Computed values

B2 AuZn, P = 8 GPa
functional: PBE
remark: without LO-TO splitting
ω_max(Γ): 156 1/cm

TaSe2 (space group R-3m)
functional: r2SCAN+rVV10
remark: doubtful: it includes the strain energy of another functional's geometry
E_f: -0.89 eV atom⁻¹

TaNbN2 (space group Pmm2), +1% biaxial strain in the (001) plane
functional: PBEsol
a-axis length: 2.893 Å
unit-cell edge length b: 2.960 Å
length of lattice vector c: 5.046 Å
ρ: 11.60 g/cc
mean nearest-neighbour distance: 2.219 Å
smallest first-neighbour distance of tantalum: 2.205 Å

Mo2 Se7 Te1 W2 (space group #6)
functional: r2SCAN+D3(BJ)
mh* (harmonic average over directions): 0.945 m₀

ordered In0.25Ga0.75N (space group #156)
functional: LDA
calculated band-gap energy: 0.55 eV
expt.: In0.25Ga0.75N (alloy, wurtzite, P63mc): band gap 2.71 eV (film, spectroscopic ellipsometry)

Al1 Ge1 Ti3 (space group #221)
functional: WC
D(E) averaged from about 0.2 eV below to about 0.2 eV above EF: 0.937 states/eV per atom

ZrCr2MoN4 (space group P3m1)
functional: r2SCAN
remark: not the ground state
volume: 10.2 Å³ per atom

Ge3 Hf3 N8 (space group #174), ε_biax = +2% in the (0001) plane, all other strains zero
functional: PET-OMat-S (machine-learned potential)
energy difference ΔE with respect to the unstrained lattice: 11.91 meV/atom
average in-plane stress (σxx + σyy)/2 (tensile > 0): 6.205 GPa

In3 N8 V3 (space group #6), biaxial ε∥ = +3.6%, (001) plane
functional: PBE
volume: 15.3 Å³ per atom

BiSbTe3 (space group Cc)
functional: PET-MAD-S 1.6 (machine-learned potential)
remark: without LO-TO splitting
ω_max(Γ): 164 1/cm
expt.: BiSbTe3 (alloy, R-3m): highest zone-centre phonon 155.5 cm⁻¹ (Raman)

HgZnS2 (space group P3m1)
functional: MACE-MPA-0 (machine-learned potential)
polycrystalline shear modulus in the Voigt-Reuss-Hill approximation: 20.85 GPa
E_Hill: 55.72 GPa
c11: 81.94 GPa
c12: 44.49 GPa
c13: 37.29 GPa
c33: 110.3 GPa

rocksalt silver chloride (space group #225), biaxial ε∥ = +1.6%, (111) plane
functional: PBE+D3(BJ)
remark: without LO-TO splitting
ω_max(Γ): 119 1/cm
expt.: unstrained AgCl (Fm-3m): highest zone-centre phonon 105 cm⁻¹ (290 K, far-infrared reflection)

ordered AlP0.25As0.75 (space group #25)
functional: PBE
remark: doubtful
mh* (harmonic average over directions): 0.282 m₀

magnesium orthosilicate (Mg2SiO4) (space group #186)
functional: RPBE
calculated band-gap energy: 2.96 eV
expt.: Mg2SiO4 (forsterite, Pnma): band gap 8.8 eV (298 K, approximate value)

Al1 Mn1 O8 W2 (space group #7)
functional: PBE+U
largest on-site spin moment: 4.570 Bohr magnetons

ordered NaCl0.2Br0.8 (space group #139)
functional: PBEsol+D3
calculated Eg^dir: 4.387 eV

ordered CdS0.25Se0.75 (space group #160)
functional: LDA+U
calculated Eg^dir: 0.442 eV

Hg1 Sb1 Zn1 (space group #129), using the NaZnSb cell parameters
functional: r2SCAN
mean nearest-neighbour distance: 2.862 Å
mean bond length between the Hg site and its 9 nearest neighbours: 3.363 Å

sodium lutetium sulfide (NaLuS2) (space group #166)
functional: PBE
calculated band-gap energy: 2.11 eV

Fe3 Mn1 (space group #10)
functional: PBEsol
D(E) averaged from about 0.2 eV below to about 0.2 eV above EF: 1.076 states/eV per atom
average vF: 2.534 10⁵ m/s
DOS spin polarization near EF: 47.07 %
largest on-site spin moment: 2.195 Bohr magnetons

In5 N1 Sb4 (space group #160)
functional: PW91
E_f: 0.08 eV atom⁻¹

Cu2CdPbO4 (space group P4mm)
functional: PBEsol
remark: doubtful: it includes the strain energy of another functional's geometry
E_f: -0.60 eV atom⁻¹

PdNiSi2 (space group Pmn21), +0.5% biaxial strain in the (100) plane
functional: PBE
distance from silicon to the furthest atom in its first coordination sphere: 2.717 Å
strain along the (100) plane normal: -0.638 %

Ge2 Hf1 O8 Zr1 (space group #82), biaxial ε∥ = -0.75%, (001) plane
functional: PBE
energy difference ΔE with respect to the unstrained lattice: 1.824 meV/atom
average in-plane stress (σxx + σyy)/2 (tensile > 0): -3.464 GPa

C1 Hf1 N2 Nb2 (space group #156), biaxial ε∥ = +2%, (11-20) plane
functional: r2SCAN
D(E) averaged from about 0.2 eV below to about 0.2 eV above EF: 0.428 states/eV per atom
energy difference ΔE with respect to the unstrained lattice: 14.25 meV/atom
average in-plane stress (σxx + σyy)/2 (tensile > 0): 9.968 GPa

Hg1 Mg3 S1 Te3 (space group #25)
functional: PET-OMat-S (machine-learned potential)
K0: 36 GPa

In3GaO6 (space group R3), +2% biaxial strain in the (0001) plane, other dimensions held
functional: MACE-MPA-0 (machine-learned potential)
energy difference ΔE with respect to the unstrained lattice: 11.90 meV/atom
average in-plane stress (σxx + σyy)/2 (tensile > 0): 7.406 GPa

iron platinum (FePt) (space group #221)
functional: PBE
remark: not the ground state
E_f: -0.06 eV atom⁻¹
expt.: FePt (P4/mmm): formation enthalpy -45.9 kJ/mol (give or take 0.02)

ordered TaSe0.5S0.5 (space group #187)
functional: PET-MAD-S 1.6 (machine-learned potential)
c44: 116.7 GPa
VRH Poisson's ratio: 0.341
longitudinal acoustic velocity (polycrystalline average): 4.335 km s⁻¹
vt (polycrystal): 2.128 km s⁻¹
θD from elastic constants: 281.0 K

Ti4NiP (space group P4/mcc)
functional: PBEsol
D(E) averaged from about 0.4 eV below to about 0.4 eV above EF: 1.024 states/eV per atom

ordered Sc0.5Al0.5N (space group #33), biaxial ε∥ = -1.5%, (100) plane
functional: PBEsol
remark: doubtful
length of lattice vector c: 4.717 Å

PbSi2C2Sn (space group P3m1)
functional: PET-OMAD-S (machine-learned potential)
volume: 17.3 Å³ per atom